Computed values

Compound; Symmetry; System; Theory; Remark; Calculated energy gap [eV]; measured
rhombohedral actinium tin sulfide Ac3SnS3; R32; -; DFT-HSE06; -; 0.54; -
orthorhombic potassium lithium titanium oxide KLi3TiO4; Fmm2; -; r²SCANh; -; 5.72; -
Ra3PbO; Pm-3m; -; DFT-HSE06; -; 0.00; -
cubic MoGa4 intermetallic; Im-3m; -; DFT-r2SCAN; -; 0.00; -
orthorhombic manganese molybdenum oxide MnMo2O4; Ima2; -; DFT-r2SCAN; -; 0.95; -
Ba2C2S; P4/nmm; start: HSE06; GW (G0W0 from HSE06); -; 3.83; -
orthorhombic sodium silver mercury sulfide Na4Ag6Hg2S7; Fmm2; -; DFT-HSE06; -; 1.66; -
monoclinic lithium indium aluminum sulfide LiIn2AlS5; P2_1; -; DFT-PBE; -; 1.92; -
CoZrF6; R-3m; -; r²SCAN+U; -; 3.93; -
orthorhombic BeO3Si; C222_1; -; DD-r²SCANH; -; 10.18; -
trigonal thallium lutetium oxide TlLuO2; P-3m1; -; HSE06+D3; -; 2.60; -
tetragonal barium hafnium nitride BaHfN2; P4/nmm; -; QSGW; -; 3.07; band gap = 2.17 eV (polycrystal, optical absorption edge)
SrSeO3; Pnma; -; DFT-HSE06; -; 5.32; -
cubic CsSrCl3; Pm-3m; start: r²SCAN; GW (G0W0 from r²SCAN); -; 8.22; -
rhombohedral copper gold sulfide CuAu3S2; R-3m; -; DFT-HSE06; -; 2.70; -
orthorhombic BrIZn; Pna2_1; -; HSEsol; -; 4.12; -
orthorhombic H4P4Ru; C222_1; start: r²SCAN; GW (G0W0 from r²SCAN); -; 2.47; -
hexagonal lithium strontium magnesium arsenide LiSr2Mg2As3; P6_3/mmc; -; DFT-HSE06; -; 1.75; -
monoclinic CN4Ra2; C2/m; -; DFT-r2SCAN; -; 0.00; -
rhombohedral silver erbium selenide AgErSe2; R-3m; -; r²SCAN+rVV10; 4f levels left out; 1.96; -
tetragonal MgSO4 (magnesium sulfate); I-4; -; DFT-HSE06; -; 7.38; -
hexagonal potassium zinc arsenide KZnAs; P6_3/mmc; -; DFT-HSE06; -; 1.16; -
α-GeSe; Pnma; -; r²SCAN+rVV10; -; 0.09; band gap = 1.1 eV (orthorhombic distorted rocksalt)
rhombohedral lutetium aluminum chloride LuAlCl6; R3; -; DD-r²SCANH with spin-orbit coupling; -; 8.00; -